Compound  Symmetry  Case  experiment  Theory  Remark  Result
manganese thiophosphate  C2/m  +0.75% uniaxial strain along [010]  unstrained MnPS3 (C2/m): ordered moment = 4.43 μB (for Mn, by neutron diffraction)  r2SCAN+rVV10  -  largest atomic spin magnetic moment 4.379 μ_B; strain energy per atom 0.342 meV/atom; axial stress under uniaxial loading (tensile positive) 0.743 GPa
CuGa2O4  Fd-3m  on the lattice of MnGa2O4  -  DFT-PBEsol  -  largest atomic spin magnetic moment 0.565 μ_B
Mo₂CrAs  I222  -  -  DFT-PBE  -  largest atomic spin magnetic moment 1.480 μ_B
CdMn₂O₅  Cmcm  -  -  PBE+U  -  largest atomic spin magnetic moment 3.380 μ_B
HfCrN₂  P3̄m1  -  -  DFT-HSE06  -  largest atomic spin magnetic moment 2.514 μ_B
NaCoP₂O₇  C2  -  -  PBE+U  -  largest atomic spin magnetic moment 3.150 μ_B
K3MnF7  P4/mbm  -  -  PBE+U  -  largest atomic spin magnetic moment 2.960 μ_B
HgMnS₂  P3m1  on the lattice of CdMnS2  -  DFT-PBE  -  largest atomic spin magnetic moment 4.241 μ_B
elemental iron  Fm3̄m  -  Fe (γ (fcc)): ordered moment = 0.7 μB (for Fe, precipitates in fcc copper, 1.5-4.6 K, neutron diffraction)  DFT (LDA)  doubtful  largest atomic spin magnetic moment 0.023 μ_B
GaCoO₃  Pm3̄m  -  -  DFT-PBEsol  doubtful  largest atomic spin magnetic moment 1.099 μ_B
CeAg₂P₂  P4/nmm  -  -  SCAN  -  largest atomic spin magnetic moment 0.853 μ_B
CaEuAl₈  Cmmm  -  -  AM05  -  largest atomic spin magnetic moment 6.686 μ_B
V₃Ag₄ZnO₈  C2/m  -  -  PBE+U  -  largest atomic spin magnetic moment 1.880 μ_B
LaCrTeO₆  P3̄1c  -  -  DFT-r2SCAN  -  largest atomic spin magnetic moment 2.827 μ_B
manganese(II) selenide  P6₃/mmc  on the lattice of MnTe  -  DFT (LDA)  -  largest atomic spin magnetic moment 4.105 μ_B
CoZrH₃  Cmcm  spins ferromagnetic  -  MS2  doubtful  largest atomic spin magnetic moment 1.220 μ_B
LiBa₂Mn₃O₆  Fmmm  -  -  PBE+U  -  largest atomic spin magnetic moment 3.380 μ_B
Co₃Sn₂S₂  R3̄m  -  ordered moment = 0.3 μB (rhombohedral shandite, for Co, earlier transport measurements as cited)  optB88-vdW  -  largest atomic spin magnetic moment 0.334 μ_B
CaMnPt₆Al₃  P6₃/mmc  -  -  DFT-PBE  -  largest atomic spin magnetic moment 3.730 μ_B
Na₂MnP₂O₈  P4bm  -  -  PBE+U  -  largest atomic spin magnetic moment 2.750 μ_B
MnBi2Te4  R-3m  -4.5% uniaxial strain along [11-20], other dimensions held  unstrained MnBi2Te4 (R-3m): ordered moment = 4.04 μB (for Mn, 10 K, neutron powder diffraction)  DFT (LDA)  -  largest atomic spin magnetic moment 4.101 μ_B; strain energy per atom 16.94 meV/atom; axial stress under uniaxial loading (tensile positive) -4.208 GPa
Zr₆Fe₁₆Si₇  Fm3̄m  -  -  DFT-PBE  -  largest atomic spin magnetic moment 0.810 μ_B
monoclinic double perovskite strontium gadolinium tantalate  -  -  -  PBE+U  -  largest atomic spin magnetic moment 6.840 μ_B
Tl₂VCS  P6̄m2  -  -  DFT-HSE06  -  largest atomic spin magnetic moment 1.528 μ_B